When C6H23N3NiO7S (P-1) is calculated with DFT-HSE06, the largest spin moment on one atom is 1.732 μB.
When CuAl2O4 spinel (uniaxially strained by +1% along [001]) is calculated with DFT-HSE06, the largest spin moment on one atom is 0.772 μB.
We ran DFT-HSE06 on sodium dysprosium oxide (NaDyO2) (R-3m) and found that its largest spin moment on one atom is 4.879 μB.
We ran DFT-PBEsol on sodium titanium vanadium fluoride (Na4TiVF10) (C2/m) and found that its largest spin moment on one atom is 1.690 μB.
When Na5CrNi4O10 (R-3m) is calculated with PBE+U, the largest spin moment on one atom is 2.960 μB.
We ran DFT-PBEsol on UAuSb2 (P4/nmm) (+1% biaxial strain in the (001) plane) (remark: doubtful: the result may have an error that comes from the set-up or the analysis) and found that its largest spin moment on one atom is 2.142 μB.
We ran vdW-DF2 on rubidium sodium iridium fluoride (RbNaIrF6) (P312) and found that its largest spin moment on one atom is 0.712 μB.
We ran PBEsol+U on CsMnBr3 (Pm-3m) (on the lattice of CsMnCl3) and found that its largest spin moment on one atom is 4.534 μB. Measurements on unstrained CsMnBr3 (P63/mmc) find an ordered moment of 3.3 μB (for Mn, extrapolated to 0 K, by neutron scattering).
When rokühnite (H4FeO2Cl2) (uniaxially strained by +3% along [001]) is calculated with DFT-PBEsol, the largest spin moment on one atom is 3.540 μB and the uniaxial stress, positive in tension is 0.979 GPa.
When Sr2CoAl2O6 (C2/m) is calculated with PBEsol+SOC, the largest spin moment on one atom is 2.574 μB and the largest orbital moment on one atom, in size is 0.144 μB.
We ran DFT-HSE06 on EuHCl (P4/nmm) (uniaxially strained by -1% along [110]) and found that its largest spin moment on one atom is 6.812 μB.
When Pb4Fe3O8Cl (P4/mmm) (at a pressure of 3 GPa) is calculated with DFT-HSE06, the largest spin moment on one atom is 4.278 μB. In the lab, Pb4Fe3O8Cl (P4/mmm) shows an ordered moment of 3.94 μB (for Fe, at 10 K, by neutron diffraction, on a powder).
We ran HSE06+D3(BJ) on V2Pt2S6TeSe (P1) (antiferromagnetic order between adjacent (001) planes) and found that its largest spin moment on one atom is 1.035 μB and its energy relative to the ferromagnetic start is 42.91 meV per V atom.
We ran r2SCAN+rVV10 on lead manganese fluoride (PbMn2F6) (P-31m) and found that its largest spin moment on one atom is 4.605 μB.
We ran DFT-HSE06 on rubidium silver ruthenium chloride (RbAgRuCl6) (P312) (lattice parameters set to KAgRuCl6 values) (remark: doubtful: the run may have ended in a false, metastable or unconverged electronic or spin state) and found that its largest spin moment on one atom is 1.319 μB.
When TiMnRuAl intermetallic (F-43m) (noncoplanar tetrahedral spin state) is calculated with BLYP, the largest spin moment on one atom is 1.751 μB.
When copper manganese oxide (CuMnO2) (P-1) (uniaxially strained by -2% along [100]) is calculated with DFT-HSE06, the largest spin moment on one atom is 3.754 μB, the energy relative to the unstrained cell is 4.027 meV/atom and the uniaxial stress, positive in tension is -5.223 GPa. In the lab, unstrained CuMnO2 (triclinic low-temperature crednerite (C-1 setting), P-1) shows an ordered moment of 3.03 μB (for Mn, 4 K, neutron powder diffraction).
We ran PBEsol+SOC on CsCrP2S7 (C2) and found that its largest spin moment on one atom is 2.799 μB and its largest orbital moment on one atom, in size is 0.023 μB.
When H4CrO2Cl2 (C2/m) (↑↑↓ spin order) is calculated with DFT-HSE06, the largest spin moment on one atom is 3.697 μB and the energy relative to the parallel start is -7.119 meV per Cr atom.
When Mg4MnCd3S4Te4 (Cm) (uniaxially strained by +1.5% along [010]) is calculated with DFT-HSE06, the largest spin moment on one atom is 4.504 μB.
We ran PBEsol+U on CrVO4-type PVO4 (all spins aligned parallel) and found that its largest spin moment on one atom is 1.915 μB. As measured, PVO4 (Cmcm) has an ordered moment of 0.8 μB (for V, at 2 K, by neutron diffraction, on a powder).
When manganese bromide (MnBr3) (R-3) (antiferromagnetic order between adjacent (10-10) planes) is calculated with r2SCAN+rVV10, the largest spin moment on one atom is 3.869 μB and the energy relative to the ferromagnetic start is -82.66 meV per Mn atom.
When vanadium titanium oxide (V2Ti2O7) (Fd-3m) is calculated with DFT (LDA), the largest spin moment on one atom is 1.879 μB.
We ran LDA+U on copper nickel oxide (Cu2NiO2) (C2/c) (collinear uudd ordering) and found that its largest spin moment on one atom is 1.517 μB and its energy relative to the parallel start is 2.781 meV per Ni atom.